## rhombohedral NdOF [R-3m], (0001) surface, 6.5 Å film
HSE results
largest spin moment on one atom: 2.830 μB

## InLaO3 [P2_1/m]
HSE results
calculated smallest direct gap: 4.267 eV

## Bi2AuPd3Sb6 [R-3], neutral antisite gold on the bismuth sublattice, 48-atom cell, from the pure elements
SCAN results
remark: doubtful: it includes the strain energy of another functional's geometry
defect formation energy: 0.75 eV

## Sb4Te3 [R-3m], (11-20) facet, 6.5 Å film
BEEF-vdW results
work function: 4.83 eV

## ZnBaGe3 [I4mm]
GGA-PBEsol results
energy of formation: -0.38 eV per atom

## SrPtWO6 [P312], (11-20) surface, 10.5 Å film
HSE results
remark: doubtful: a missing or small moment may come from starting with too little spin, or none
surface energy: 1.07 J/m²

## CsBH4 [F-43m], (001) facet, 10.8 Å film
GW (G₀W₀@r2SCAN) results
remark: doubtful
calculated smallest direct gap: 8.913 eV

## SnPbMgS3 [P3m1], (11-20) facet, 5.9 Å film
GGA-PBEsol results
electron affinity: 4.03 eV

## ordered ScSe0.75S0.25 [Cmmm], substitutional boron on the selenium site (site 2 of 2), 1 in 12
HSE results
density of states within about 0.4 eV of the Fermi level: 0.356 states/eV per atom

## VNb2Ge6 [C222]
SG4 results
volume: 15.3 Å³ per atom

## CrMo2Au12 [I4/m]
PET-OMat-S (machine-learned potential) results
volume: 17.3 Å³ per atom

## InSc3S [Pm-3m], neutral hydrogen interstitial, 40-atom cell
EV93 results
density of states within about 0.4 eV of the Fermi level: 0.608 states/eV per atom

## NpB12 [Fm-3m], (001) facet, 11.1 Å film
v2-sregTM results
density of states within about 0.2 eV of the Fermi level: 0.238 states/eV per atom
spin polarisation near the Fermi level: -8.76 %
largest spin moment on one atom: 3.163 μB

## In2Sb4Te9 [Cm]
MACE-MPA-0+D3(BJ) (machine-learned potential) results
lowest optical phonon at the zone centre (negative if imaginary): 39.85 cm⁻¹

## Ga2Cu3Y [P6_3/mmc], (10-10) facet, 7.1 Å film
r²SCAN results
surface energy: 1.61 J/m²

## MgHg4STe4 [Imm2], (010) surface, 9.1 Å film
mBEEF results
ionization potential: 5.26 eV

## Cr2B [I4/mcm]
PBEsol+DMFT results
largest lasting moment of a d shell in the paramagnet: 0.200 μB
largest instantaneous moment of a d shell: 1.911 μB
mass enhancement of the quasiparticles: 1.250

## Zn3Sr2As2O2 [I4/mmm]
HSE results
lattice constant a: 4.100 Å
lattice constant c: 19.03 Å
density: 5.742 g/cm³
mean distance to the nearest neighbour: 2.401 Å
shortest distance between two atoms: 2.050 Å
experiment: a = 4.095 Å

## Bi2Sb2S3Te3 [Pm]
r2SCAN+D3(BJ) results
energy of formation: -0.27 eV per atom

## HfZrNi2Ge2 [Pmn21]
r²SCAN results
energy of formation: -0.81 eV per atom

## AgPdSr2 [P4/mmm]
v2-sregTM results
density of states within about 0.4 eV of the Fermi level: 0.498 states/eV per atom

## GaInSSe [Pmn2_1], (100) facet, 3.9 Å film
GGA-PBEsol results
mean distance to the nearest neighbour: 2.467 Å
distance between the film's outermost nuclei: 3.124 Å
shortest distance between two atoms: 2.447 Å

## RhMg2 [P-62m], (10-10) facet, 12.9 Å film
HSE results
calculated band gap: 0.00 eV

## MoNb5C3N3 [P3m1], neutral missing nitrogen atom (site 3 of 3), 48-atom cell, from the pure elements
GGA-PBEsol results
defect formation energy: 2.49 eV